| compound | symmetry | theory | result | experiment |
|---|---|---|---|---|
| rutile ZnF2 | P42/mnm | OFR2 | unit-cell parameter a 4.697 Å; length of lattice vector c 3.124 Å | a = 4.703, c = 3.134 Å (296 K) |
| B2 cesium bromide | - | vdW-DF2 | unit-cell parameter a 4.408 Å | a = 4.29 Å (cubic CsCl type, quoted experimental value) |
| PrLuSe3 | Cmcm | rVV10 | unit-cell parameter a 4.078 Å; b-axis length 13.233 Å; length of lattice vector c 10.062 Å | a = 4.005, b = 12.996, c = 9.865 Å (193 K, diffraction, on the paper's own axes) |
| Rb2AgVS4 | Fddd | r2SCAN+rVV10 | unit-cell parameter a 5.784 Å; b-axis length 13.261 Å; length of lattice vector c 22.892 Å | a = 5.82, b = 13.359, c = 23.184 Å (diffraction, on the paper's own axes) |
| IrO2 | P42/mnm | MS2 | unit-cell parameter a 4.483 Å; length of lattice vector c 3.159 Å | a = 4.49, c = 3.14 Å (rutile) |
| Bi3(TeO6)(BO3) | P63 | LDA | unit-cell parameter a 8.710 Å; length of lattice vector c 5.711 Å | a = 8.751, c = 5.898 Å (293 K, diffraction) |
| Ba4Ga4SnSe12 | P-421c | vdW-DF3-opt2 | unit-cell parameter a 13.690 Å; length of lattice vector c 6.460 Å | a = 13.607, c = 6.51 Å (tetragonal) |
| RTA (rubidium titanyl arsenate) | - | PBEsol | unit-cell parameter a 13.260 Å; b-axis length 6.679 Å; length of lattice vector c 10.767 Å | a = 13.218, b = 6.65, c = 10.761 Å (10 K, diffraction, on the paper's own axes) |
| B1 sodium bromide | - | SCAN | unit-cell parameter a 5.910 Å | a = 5.96 Å (rock-salt (B1), 298 K) |
| AlB2-type lutetium diboride | - | rev-vdW-DF2 | unit-cell parameter a 3.224 Å; length of lattice vector c 3.687 Å | a = 3.244 Å (AlB2 type) |
| rock salt strontium telluride | - | B3LYP | unit-cell parameter a 6.792 Å | a = 6.66 Å (NaCl type, 298 K) |
| orthorhombic BeSiN2 | Pna21 | vdW-DF-cx | unit-cell parameter a 4.987 Å; b-axis length 5.760 Å; length of lattice vector c 4.690 Å | a = 4.977, b = 5.747, c = 4.674 Å (diffraction, on the paper's own axes) |